Computed values

Task: estimate the PBEsol result for monoclinic CoTi<sub>4</sub>Se<sub>8</sub> [C2/m, No. 12] (remark: without LO-TO splitting).
Answer: ω<sub>max</sub>(Γ) 317 cm-1

Q: What does HSE12s give for triclinic ordered Sn<sub>0.5</sub>Ge<sub>0.5</sub>Se<sub>0.125</sub>S<sub>0.125</sub>Te<sub>0.75</sub> [P-1, No. 2]?
A: The computed E<sub>g</sub> (direct) is 0.361 eV.

Task: estimate the PET-OMat-S (machine-learned potential) result for tetragonal Co<sub>4</sub>Y<sub>2</sub>Si<sub>3</sub>P [P4mm, No. 99].
Answer: elastic constant C<sub>44</sub> 109.5 GPa, Poisson's ratio from the Hill-averaged bulk and shear moduli 0.238, aggregate compressional wave velocity V<sub>P</sub> 6.650 km s⁻¹, aggregate shear-wave velocity V<sub>S</sub> 3.898 km s⁻¹ and Debye temperature from elastic constants 528.8 K

Task: estimate the r2SCAN result for Zn4Si3GeO12 [P-1] (at 10 GPa).
Answer: computed band gap E<sub>g</sub> 4.45 eV

Task: estimate the PET-OMat-S (machine-learned potential) result for monoclinic Ni<sub>2</sub>WTiSi<sub>4</sub> [P2/m, No. 10].
Answer: Hill-averaged shear modulus G<sub>H</sub> 74.07 GPa, E<sub>Hill</sub> 192.4 GPa, Poisson's ratio from the Hill-averaged bulk and shear moduli 0.299, aggregate compressional wave velocity V<sub>P</sub> 6.001 km s⁻¹, aggregate shear-wave velocity V<sub>S</sub> 3.215 km s⁻¹ and Debye temperature from elastic constants 450.4 K

Task: estimate the PBEsol result for tetragonal NbSc<sub>2</sub>Sb [P4/mmm, No. 123].
Answer: near-Fermi-level density of states (DOS, window half-width ≈ 0.2 eV) 1.156 states/eV per atom and Fermi velocity averaged over the Fermi surface 3.027 10⁵ m/s

Task: estimate the r2SCAN result for tetragonal AuNi<sub>6</sub>Pt [P4/mmm, No. 123] (-2.25% biaxial strain in (001), no Poisson relaxation).
Answer: computed band gap E<sub>g</sub> 0.00 eV

Q: What does MACE-MPA-0+D3(BJ) (machine-learned potential) give for rhombohedral LaHI<sub>2</sub> [R3m, No. 160]?
A: The B<sub>0</sub> is 19 GPa.

Task: estimate the PBEsol result for tetragonal ordered SrZn<sub>2</sub>Ge<sub>0.5</sub>Si<sub>1.5</sub> [P-4m2, No. 115] (under biaxial strain of +2% in the (001) plane).
Answer: volume 19.4 Å³ per atom

Q: What does r2SCAN give for monoclinic WLaO<sub>4</sub> [C2/c, No. 15]?
A: The E<sub>f</sub> is -2.91 eV per atom.

Task: estimate the PBEsol result for CaGaGe [P63/mmc].
Answer: volume 21.7 Å³ per atom
As measured, it has a volume of 22.31 Å³/atom (diffraction).

Q: What does HSE03 give for trigonal Sn<sub>3</sub>HfS<sub>6</sub>Se<sub>2</sub> [P3m1, No. 156] (under biaxial strain of +3% in the (10-10) plane)?
A: The computed band gap E<sub>g</sub> is 0.87 eV.

Q: What does PET-OMat-S (machine-learned potential) give for LaMnC2 [P41]?
A: The Hill-averaged shear modulus G<sub>H</sub> is 58.41 GPa, the E<sub>Hill</sub> is 153.5 GPa, the elastic constant C<sub>11</sub> is 203.2 GPa, the elastic constant C<sub>12</sub> is 109.2 GPa, the elastic constant C<sub>13</sub> is 91.98 GPa and the elastic constant C<sub>33</sub> is 249.1 GPa.

Q: What does PBEsol give for ferroelectric TaLiO<sub>3</sub> [R3c, No. 161]?
A: The lowest zone-centre optic mode frequency (negative when imaginary) is 140.6 cm-1, the mean clamped-ion dielectric constant is 5.188, the n<sub>avg</sub> (long-wavelength limit, mean over directions) is 2.278 and the double refraction (n<sub>e</sub> − n<sub>o</sub>) is 0.032.
Experimentally, it has an electronic permittivity of 4.73 (single crystal, at 500 nm, in the basal plane, square of index near 500 nm, not long-wavelength limit), a refractive index of 2.175 (single crystal, at 589 nm) and a size of the birefringence of 0.002 (stoichiometric composition).

Q: What does HSE06 give for monoclinic SnSr<sub>2</sub>S<sub>3</sub> [C2/c, No. 15]?
A: The computed band gap E<sub>g</sub> is 2.62 eV.

Q: What does HSE06 give for rhombohedral NbSiC<sub>2</sub> [R3m, No. 160]?
A: The computed band gap E<sub>g</sub> is 0.00 eV.